First-principles data

crystal, symmetry, system, method, remark, result, experiment
Rb2ZnGeTe4, I-42m, -, optB86b-vdW, -, average volume per atom 33.5 Å³ per atom, -
TaCu3Zn2, P4/mmm, -, r2SCAN, -, average volume per atom 13.2 Å³ per atom, -
KAg3Se2, P-3m1, -, MGGAC, -, me* 0.41 m_e, -
Hf2PtSe3STe2, Cm, +2% biaxial strain in the (001) plane, rVV10, -, average volume per atom 26.5 Å³ per atom, -
V4N3, I4/mmm, -, PBEsol, -, minimum optical phonon frequency ω_min at the Γ point (imaginary modes negative) 148.0 cm-1, -
BaCo2F6, P-31m, uniaxial strain ε = +2.4% along [11-20], HSE06, -, theoretical electronic band gap 5.06 eV, -
β-cristobalite SiO2, I-42d, -, r2SCAN, -, average volume per atom 15.0 Å³ per atom, SiO2 (P3121): volume = 12.58 Å³/atom (diffraction)
Al2BiSe, R-3m, -, MS-B86bl, -, ΔHf -0.05 eV per atom, -
SrAgPO4, Cmcm, -, r2SCAN, -, me* 0.43 m_e, -
NaFeO3, R-3, -, PBEsol, without LO-TO splitting, ω_max(Γ) 660 cm-1, -
Ge5Sn, P3m1, -, HSEsol, -, theoretical electronic band gap 0.00 eV, -
Ti5Zn, P4/mmm, -, PBEsol, -, "C33 144.9 GPa; C44 69.55 GPa; isotropically averaged Drude plasma energy 4.026 eV; ab-plane unscreened plasma frequency 4.234 eV; bare c-axis plasma frequency ωp,c 3.574 eV; directionally averaged resistivity–mean free path product 8.792 10⁻¹⁶ Ω m²", -